First-principles data

[GGA-PBEsol] η-carbide-type Ti4Ni2O: cell parameter a = 11.18 Å [lab value: a = 11.3 Å (E9_3)]
[HSE06 hybrid DFT] CoAl6Ge2 [P-62m]: average DOS within approximately ±0.2 eV of the Fermi level = 0.165 states/eV per atom
[r2SCAN meta-GGA] (100) Gd2Pd2In surface [P4/mbm], 3.8 Å thick layer: calculated band gap = 0.00 eV
[HSE06 hybrid DFT] thiodithiazyl dichloride, two-dimensional crystal (remark: doubtful): E_vac − E_VBM = 6.99 eV
[r2SCAN meta-GGA] CuHgInTe3 [Cm]: V/N = 32.0 Å³/atom
[r2SCAN meta-GGA] ScGaN2 [P3m1], tin at the gallium position, site fraction 1/9: cell parameter a = 3.414 Å, c lattice constant = 5.252 Å, average distance from the impurity site to the 4 nearest atoms = 2.148 Å, lattice volume change on a per-atom basis = 2.189 %
[r²SCAN+SOC] (100) barium trisulfide surface [Aea2], 6.8 Å thick layer: calculated smallest direct gap = 1.533 eV [lab value: BaS3 (P-421m): optical gap 2.6 eV (give or take 0.1, at room temperature, from a Tauc plot of transmittance, on a polycrystalline film)]
[r²SCAN+rVV10] Ba2LaRuO6 [P-1], neutral lanthanum-on-barium antisite, 30-atom host supercell (remark: not the ground state): calculated largest spacing between adjacent energy levels near the Fermi level = 1.264 eV, calculated HOMO-LUMO gap = 0.000 eV
[HSE06 hybrid DFT] Sn4GeSe5 [I4], (100) surface, 13.9 Å film: E_vac − E_VBM = 4.40 eV
[SevenNet-0 (machine-learned potential)] Hf4IrAu [P4/mmm], (110) surface, 4.6 Å film (remark: doubtful: this method may have relaxed the cell to another structure than the given one): specific surface energy = 1.53 J m⁻²
[TASK] SrBi2O6 [P-31m], niobium at the bismuth position, 16.7% Nb substitution: 50th-percentile optical transition energy = 7.871 eV
[HSE12s] (11-20) MnCu3Al6 surface [P3m1], 6.1 Å thick layer: calculated band gap = 0.00 eV